Calculated properties

Q: What does DFT (PBE) give for Fe3Pt2Ni3 (P4mm)?
A: The density of states within about 0.2 eV of the Fermi energy is 0.849 states/eV per atom, the degree of spin polarisation around EF is -44.24 % and the largest local spin magnetic moment μ_spin is 2.877 μB.

Task: estimate the DFT (PBE) result for NiCu₇ (C2/m, no. 12) (biaxially strained by +2.4% in the (001) plane).
Answer: density of states within about 0.2 eV of the Fermi energy 0.374 states/eV per atom

Task: estimate the DFT (PBE) result for Se (Pm3̄m, no. 221).
Answer: density of states within about 0.2 eV of the Fermi energy 0.483 states/eV per atom and mean Fermi velocity ⟨vF⟩ 16.28 10⁵ m/s

Task: estimate the DFT (PBE) result for IrO₂ (P4₂/mnm, no. 136).
Answer: density of states within about 0.2 eV of the Fermi energy 0.474 states/eV per atom

Task: estimate the WC result for rock-salt ScSe (+1.6% strain applied along the [111] axis).
Answer: density of states within about 0.2 eV of the Fermi energy 0.641 states/eV per atom, mean Fermi velocity ⟨vF⟩ 6.204 10⁵ m/s, strain energy 1.234 meV/atom and axial stress under uniaxial loading (tensile positive) 1.006 GPa

Task: estimate the WC result for Rb2KVF6 (Fm-3m) (-3.6% uniaxial strain along [111], other dimensions held).
Answer: density of states within about 0.2 eV of the Fermi energy 0.750 states/eV per atom, degree of spin polarisation around EF 100 % and largest local spin magnetic moment μ_spin 1.484 μB

Q: What does DFT (PBE) give for NiAs-type IrSn (+3% strain applied along the [11̄00] axis)?
A: The density of states within about 0.2 eV of the Fermi energy is 0.433 states/eV per atom, the mean Fermi velocity ⟨vF⟩ is 7.110 10⁵ m/s, the strain energy is 5.743 meV/atom and the axial stress under uniaxial loading (tensile positive) is 3.003 GPa.

Q: What does DFT (r2SCAN) give for CoAg₂Cu (P6̄m2, no. 187) (under biaxial strain of +1% in the (0001) plane, other dimensions fixed)?
A: The density of states within about 0.2 eV of the Fermi energy is 0.434 states/eV per atom, the mean Fermi velocity ⟨vF⟩ is 6.515 10⁵ m/s, the degree of spin polarisation around EF is -37.02 % and the largest local spin magnetic moment μ_spin is 2.114 μB.

Task: estimate the WC result for Hf6BSn2 (P-62m) (on the lattice of Ti6BSn2).
Answer: density of states within about 0.2 eV of the Fermi energy 0.509 states/eV per atom

Q: What does PBE+D3 give for In₂AlAsSb₂ (P3m1, no. 156)?
A: The density of states within about 0.2 eV of the Fermi energy is 0.045 states/eV per atom.

Task: estimate the r2SCAN+D3(BJ) result for La₃Ti₃Al₂C₂ (P4mm, no. 99).
Answer: density of states within about 0.2 eV of the Fermi energy 0.693 states/eV per atom

Q: What does DFT (PBEsol) give for rock-salt LaAs (Fm3̄m, no. 225) (+0.5% strain applied along the [110] axis) (remark: doubtful)?
A: The density of states within about 0.2 eV of the Fermi energy is 0.116 states/eV per atom.

Q: What does DFT (PBEsol) give for Sn (Ia-3) (at 2.5 GPa)?
A: The density of states within about 0.2 eV of the Fermi energy is 0.285 states/eV per atom.

Q: What does rSCAN give for shandite Co₃In₂S₂?
A: The density of states within about 0.2 eV of the Fermi energy is 0.646 states/eV per atom.

Task: estimate the DFT (PBEsol) result for B2 NiAl (Pm-3m) (+1.5% biaxial strain in the (001) plane, other dimensions held).
Answer: density of states within about 0.2 eV of the Fermi energy 0.423 states/eV per atom, mean Fermi velocity ⟨vF⟩ 7.282 10⁵ m/s, strain energy 5.532 meV/atom and average in-plane normal stress (+ tensile, − compressive) 5.047 GPa

Task: estimate the DFT (PBEsol) result for Au₂In₃Ag (R3m, no. 160).
Answer: density of states within about 0.2 eV of the Fermi energy 0.331 states/eV per atom

Task: estimate the WC result for SrPtSb (P-6m2) (-0.75% biaxial strain in the (0001) plane).
Answer: density of states within about 0.2 eV of the Fermi energy 0.481 states/eV per atom and mean Fermi velocity ⟨vF⟩ 6.247 10⁵ m/s

Q: What does DFT (PBE) give for Fe₆CoPt (P4/mmm, no. 123)?
A: The density of states within about 0.2 eV of the Fermi energy is 0.614 states/eV per atom, the degree of spin polarisation around EF is -36.20 % and the largest local spin magnetic moment μ_spin is 2.748 μB.

Q: What does DFT (PBE) give for In₂O₂Te (I4/mmm, no. 139)?
A: The density of states within about 0.2 eV of the Fermi energy is 0.216 states/eV per atom.

Task: estimate the revPBE result for SnGe (P6₃/mmc, no. 194).
Answer: density of states within about 0.2 eV of the Fermi energy 0.497 states/eV per atom

Task: estimate the DFT (LDA) result for MoSbBr (P6̄m2, no. 187).
Answer: density of states within about 0.2 eV of the Fermi energy 1.049 states/eV per atom

Task: estimate the DFT (PBEsol) result for Ta₃Nb₃Pb₂ (Pmm2, no. 25).
Answer: density of states within about 0.2 eV of the Fermi energy 1.195 states/eV per atom

Task: estimate the DFT (PBE) result for Fe2CoPd (P4/mmm).
Answer: density of states within about 0.2 eV of the Fermi energy 0.729 states/eV per atom, mean Fermi velocity ⟨vF⟩ 3.309 10⁵ m/s, degree of spin polarisation around EF -60.05 % and largest local spin magnetic moment μ_spin 2.857 μB

Q: What does DFT (PBEsol) give for Ti2SiGe (Pmmm)?
A: The density of states within about 0.2 eV of the Fermi energy is 0.604 states/eV per atom and the mean Fermi velocity ⟨vF⟩ is 3.706 10⁵ m/s.

Task: estimate the DFT (PBE) result for MnS (P6₃mc, no. 186) (P = 2 GPa) (remark: doubtful).
Answer: density of states within about 0.2 eV of the Fermi energy 0.785 states/eV per atom, mean Fermi velocity ⟨vF⟩ 2.395 10⁵ m/s and H − H(NiAs-type) 170.0 meV/atom

Task: estimate the DFT (PBEsol) result for Ag₃Cu₃SnSb (Pmm2, no. 25).
Answer: density of states within about 0.2 eV of the Fermi energy 0.216 states/eV per atom

Q: What does DFT (PBE) give for Cd₅S₂Se₃ (C2/m, no. 12) (remark: doubtful)?
A: The density of states within about 0.2 eV of the Fermi energy is 0.091 states/eV per atom.

Q: What does DFT (LDA) give for FeNiBP (Pm, no. 6) (P = 4 GPa)?
A: The density of states within about 0.2 eV of the Fermi energy is 0.571 states/eV per atom.

Task: estimate the DFT (PBEsol) result for CdSnSb₂ (P3m1, no. 156) (+1% strain applied along the [0001] axis).
Answer: density of states within about 0.2 eV of the Fermi energy 0.280 states/eV per atom, strain energy 0.292 meV/atom and axial stress under uniaxial loading (tensile positive) 0.572 GPa

Task: estimate the DFT (PBEsol) result for Ge₃C (P4̄m2, no. 115) (remark: doubtful).
Answer: density of states within about 0.2 eV of the Fermi energy 0.074 states/eV per atom

Task: estimate the DFT (PBEsol) result for Y₂Li₂MgSn (P3m1, no. 156) (cell parameters taken from Y₂Ag₂MgSn).
Answer: density of states within about 0.2 eV of the Fermi energy 0.891 states/eV per atom

When Mn2AlB2 (Cmmm) is measured, the ordered moment is 0.71 μB (for Mn, at 1.6 K, by neutron diffraction).
Q: What does DFT (PBEsol) give for Mn₂AlB₂ MAB phase (Cmmm, no. 65)?
A: The density of states within about 0.2 eV of the Fermi energy is 0.532 states/eV per atom, the degree of spin polarisation around EF is 21.17 % and the largest local spin magnetic moment μ_spin is 0.343 μB.